DFT results

monoclinic CuHg₂InSe₄ in Cm / HSE06 hybrid DFT / calculated largest Eg near the Fermi energy 0.230 eV / calculated ε(lowest unoccupied) − ε(highest occupied) 0.230 eV
beta-tellurium trioxide, W dopant on a Te site, 1 in 8 / r2SCAN meta-GGA / calculated largest Eg near the Fermi energy 2.205 eV / calculated ε(lowest unoccupied) − ε(highest occupied) 2.205 eV; vs experimental value: undoped TeO3 (VF3-type rhombohedral (phase I, beta-TeO3), R-3c): band gap 3.25 eV (powder)
orthorhombic ScVO₄ (scandium vanadate) in Cmcm, Sn dopant on a vanadium site, 1 in 6 / r2SCAN meta-GGA / calculated largest Eg near the Fermi energy 2.986 eV / calculated ε(lowest unoccupied) − ε(highest occupied) 0.000 eV; vs experimental value: undoped ScVO4 (I41/amd): optical gap 3.49 eV (77 K, lowest band of the luminescence excitation spectrum)
Na2TaBiO6 in R3, Cd substituting for Na (site 2 of 2), 1 in 8 / HSE06 hybrid DFT (remark: doubtful) / calculated largest Eg near the Fermi energy 2.138 eV
monoclinic ordered InP₀.₆₂₅As₀.₃₇₅ in Cm / r2SCAN meta-GGA / calculated largest Eg near the Fermi energy 0.636 eV / calculated ε(lowest unoccupied) − ε(highest occupied) 0.636 eV
tetragonal Sr₅Cu₂O₈ in I4/mmm, neutral B in an interstitial position, 45-atom cell / optB86b-vdW (remark: doubtful: the moment doesn't fit the electron count, so bands are partly filled on this k-mesh) / calculated largest Eg near the Fermi energy 0.293 eV / calculated ε(lowest unoccupied) − ε(highest occupied) 0.000 eV
monoclinic Rb₂MnF₄ (rubidium tetrafluoromanganate(II)) in C2/m, Ni dopant on a Mn site, 1 in 4 / PBEsol+U / calculated largest Eg near the Fermi energy 3.596 eV / calculated ε(lowest unoccupied) − ε(highest occupied) 3.596 eV
rhombohedral Na₂LaO₆I in R-3, F dopant on an O site, 1 in 18 / GGA-PBEsol (remark: doubtful) / calculated largest Eg near the Fermi energy 1.144 eV